Calculated properties

C2Si in P3m1, (11-20) surface, 7.3 Å film
functional: DFT-r2SCAN
nearest-neighbor distance averaged over all atoms: 1.663 angstrom
film thickness measured between the outermost atomic centers: 6.196 angstrom
minimum distance between any two atoms: 1.416 angstrom

Hg₂SeTe in Pmc2₁, no. 26
functional: DFT-PBEsol
average volume per atom: 31.7 Å3/atom

orthorhombic NaBF₄, (0 0 1) face, 10.4 Å thin film
functional: PBE+D3(BJ)
conduction band minimum below the vacuum level: 1.32 eV

nevskite (BiSe) in P-3m1, Mo substituting for Bi (site 1 of 3), 1 in 18
functional: rev-vdW-DF2
energy of substitution: 3.18 eV

SnSiGe₂ in Pmn2₁, no. 31, Ge_{Si}× center, 32-atom cell, chemical potentials of the pure elements
functional: MACE-MPA-0 (machine-learned potential)
defect formation enthalpy ΔHf: -0.13 eV

HgSr in R3̄m, no. 166
functional: TPSS
D(E) averaged from about 0.4 eV below to about 0.4 eV above EF: 0.647 states/eV per atom

monoclinic Li2ZrO3 in C2/c, Zn substituting for Li (site 2 of 2), 1 in 12
functional: DFT-PBE
energy of substitution: 4.02 eV

Ti₂Zr₂Te₃Se₅, atomically thin sheet
functional: HSEsol
remark: doubtful: it includes the strain energy of another functional's geometry
mixing energy relative to isostructural ZrTiSe₄ and ZrTiTe₄ sheets: 6.561 meV/atom

InSc₂YN₄ in I4̄m2, no. 119
functional: DFT-PBE
B0: 175 GPa

Sn₆NiCo₂Fe₃ in Cmmm, no. 65
functional: DFT (LDA)
remark: doubtful: it includes the strain energy of another functional's geometry
ΔEf: -0.13 eV atom⁻¹

Mo₂S₃Se in C2/m, no. 12, atomically thin sheet, 1 ML
functional: PBE+D3(BJ)
ΔEf: -0.84 eV atom⁻¹

ZrAsBr in P3m1, no. 156
functional: PET-OMAD-S+D3(BJ) (machine-learned potential)
Voigt–Reuss–Hill shear modulus: 25.84 GPa
E_Hill: 62.97 GPa
C11: 103.5 GPa
C12: 29.02 GPa
C13: 8.22 GPa
C33: 58.08 GPa

Sn₃SiGe₄ in P4̄3m, no. 215
functional: DFT (LDA)
B0: 62 GPa

SnSSe in P3m1, no. 156, Nb_{Sn} center (site 2 of 2), dopant: Nb, 12.5%
functional: DFT-PBE
remark: doubtful: the moment doesn't fit the electron count, so bands are partly filled on this k-mesh
total spin moment per cell: 0.556 μB
maximum local spin moment: 0.290 μB

MoSiC₂ in P6₃mc, no. 186, Nb_{Mo} center, dopant: Nb, 25%
functional: WC
D(E) averaged from about 0.4 eV below to about 0.4 eV above EF: 0.431 states/eV per atom

Janus PtSSe in P3m1
functional: PBE+D3(BJ)
average volume per atom: 18.3 Å3/atom

GaAl5Sb5As in Pmm2
functional: PET-MAD-S 1.6 (machine-learned potential)
Voigt–Reuss–Hill shear modulus: 29.13 GPa
E_Hill: 73.84 GPa
maximum zone-centre phonon frequency ω_max of the modelled cell: 343.6 1/cm
formation energy referenced to the Pmm2 phases of GaAl₅As₆ and GaAl₅Sb₆: 11.08 meV/atom
VRH Poisson's ratio: 0.267
estimated Vickers hardness (empirical correlation): 4.399 GPa

MnRb₂Te₂ in C2/c, no. 15, Va_{Mn}× center, supercell of 30 atoms
functional: DFT-PBEsol
total spin moment per cell: 23 μB
maximum local spin moment: 4.078 μB

AlGaSb₂ in Cm, no. 8, Hg_{Al} center, (112̄0)-oriented, in-plane biaxial strain of -1.5%, 1 of 8 sites doped
functional: PW91
remark: doubtful
total spin moment per cell: 0.000 μB
maximum local spin moment: 0.000 μB

cubic ZnS, (1 1 0) face, 7.6 Å thin film
functional: rev-vdW-DF2
conduction band minimum below the vacuum level: 3.87 eV
measured: electron affinity 3.8 eV ((110) face, photoemission ionisation energy minus band gap)

BN in Fmm2, no. 42, atomically thin sheet, 5-layer slab
functional: HSE06@PBE
conduction band minimum below the vacuum level: 1.06 eV
measured: BN (cubic, F-43m): electron affinity -0.3 eV

Tl in P6₃/mmc, no. 194, In_{Tl} center, (0001)-oriented, in-plane biaxial strain of -1%, 1 of 36 sites doped
functional: SevenNet-0 (machine-learned potential)
energy of substitution: 0.04 eV

SrLaCuO4 in I4mm
functional: DFT-PBE
D(E) averaged from about 0.4 eV below to about 0.4 eV above EF: 0.248 states/eV per atom

CsCl-type RuAl
functional: MACE-MPA-0 (machine-learned potential)
ΔEf: -0.67 eV atom⁻¹
measured: formation enthalpy -120 kJ/mol, or -0.64 eV/atom

Pt₂GeSi in Pmn2₁, no. 31
functional: DFT-PBE
average volume per atom: 16.1 Å3/atom

SnHfZn₂O₆ in R3, no. 146
functional: DFT-PBEsol
cell parameter a: 5.273 angstrom
cell length c: 14.18 angstrom

AlGaSc₂N₄ in P4/mmm, no. 123
functional: DFT-PBEsol
remark: without LO-TO splitting
highest optical phonon frequency at Γ: 726 1/cm

B1 LiF, Va_{Li}× center, supercell of 32 atoms
functional: DFT-PBE
total spin moment per cell: 1 μB
maximum local spin moment: 0.079 μB

CaF2-type CoSi₂, Zn_{Co} center, substitution level 1/8
functional: DFT-PBE
D(E) averaged from about 0.4 eV below to about 0.4 eV above EF: 0.263 states/eV per atom

Sc₂YLaO₆ in Cm, no. 8
functional: DFT (LDA)
hole effective mass (harmonic mean over directions): 1.770 m0

Sn₂PbAu₂Mg in R3m, no. 160, In_{Pb} center, substitution level 1/4
functional: DFT-PBEsol
energy of substitution: -0.31 eV

YSeH in P6̄m2, no. 187, (112̄0) face, 3.8 Å thin film
functional: LAK
theoretical smallest direct gap: 1.536 eV